Calculated properties

At the HSE06 level, CrGaSe₃ (P2₁/m) (ferromagnetically ordered) shows a magnetic moment of 0.60 μB per atom.

At the PBEsol level, Ag₂CoS₄Sn (I4̄) shows a transverse speed of sound in a polycrystal of 1.919 km/s and an elastic Debye temperature of 232.1 K.

According to LDA, Al₂C₆Cl₁₀N₂S₄ (P1̄) (at a pressure of 1 GPa) has an electron effective mass of 1.65 electron masses.

According to N12, BiBrCaSe₂ (C2/m) (+0.75% biaxial strain parallel to (001)) has a calculated smallest direct gap of 1.742 eV.

According to r2SCAN, Ag₂BaGeSSe₃ (Cm) (+0.75% biaxial strain parallel to (010)) has a volume of 26.3 Å³ per atom.

According to PBEsol, FeMg₄Ni₄Ru₃Ti₄ (P4̄3m) has a density of states within about 0.4 eV of the Fermi level of 0.493 states/eV per atom.

According to r2SCAN, Zr2CrAg (P4/mmm) (+2% biaxial strain in the (001) plane) has a strain normal to the (001) plane of -3.252 %.

At the PBEsol level, C₃HfSiTi₃ (R3m) shows a formation energy of -0.88 eV per atom.

According to PBEsol, Hg₄Mg₃Se₂Te₅ (R3m) (-0.8% uniaxial deformation along [0001]) has an energy relative to the unstrained cell of 0.317 meV/atom and a uniaxial stress, positive in tension of -0.387 GPa.

At the HSE06 level, LaO₂TeY (I4mm) shows a formation energy of -3.16 eV per atom.

At the GFN1-xTB (tight binding) level, Ti2Se5S (Pm) shows a volume of 18.0 Å³ per atom.

At the r2SCAN level, MnNi₁₂Pd₃ (P4/mmm) shows a magnetic moment of 0.85 μB per atom.

At the PET-OMat-S (machine-learned potential) level, Ga4Al3In3P4Sb6 (Cm) (at 3 GPa) shows a volume of 26.4 Å³ per atom.

According to PBEsol+D3, CH4N2O (P21212) (at 2 GPa) has a calculated smallest direct gap of 5.091 eV.

At the BEEF-vdW level, Co₃Ge₂Ni₃Si₄ (Pm) (at a pressure of 16 GPa) (remark: doubtful: the average over energy may be far from the value at the Fermi level itself, and can even change the other way) shows a density of states within about 0.4 eV of the Fermi level of 0.484 states/eV per atom.

According to MACE-MPA-0 (machine-learned potential), Au₃MnTi₄ (P4/mmm) has a lowest optical phonon at the zone centre (negative if imaginary) of 37.96 cm⁻¹.

At the PBEsol level, discandium carbide (P3̄m1) (-0.75% biaxial strain parallel to (0001)) shows a calculated band gap of 0.00 eV.

In experiments on MgTe (F-43m) at ambient pressure, the band gap is 3.6 eV. At the BLYP level, zinc-blende magnesium telluride (at a pressure of 4.5 GPa) shows a calculated band gap of 2.79 eV.

According to AM05, C₂CuRb (P4₂/mmc) has a formation energy of 0.41 eV per atom.

At the r2SCAN+D3(BJ) level, BrF₃Ta (C2/m) shows a formation energy of -2.77 eV per atom.

At the PBEsol level, CoMgNi₃O₈ (R3̄m) shows a formation energy of -1.15 eV per atom.

According to PBEsol, Se₄SnTl₂Zn (I4̄2m) has a formation energy of -0.43 eV per atom.

According to r2SCAN, In4GaSb4As (I-4m2) has a formation energy of -0.25 eV per atom.

According to HSE06, ZrTa2SnSe8 (P2/m) (+1% uniaxial strain along [010]) has a calculated band gap of 0.00 eV.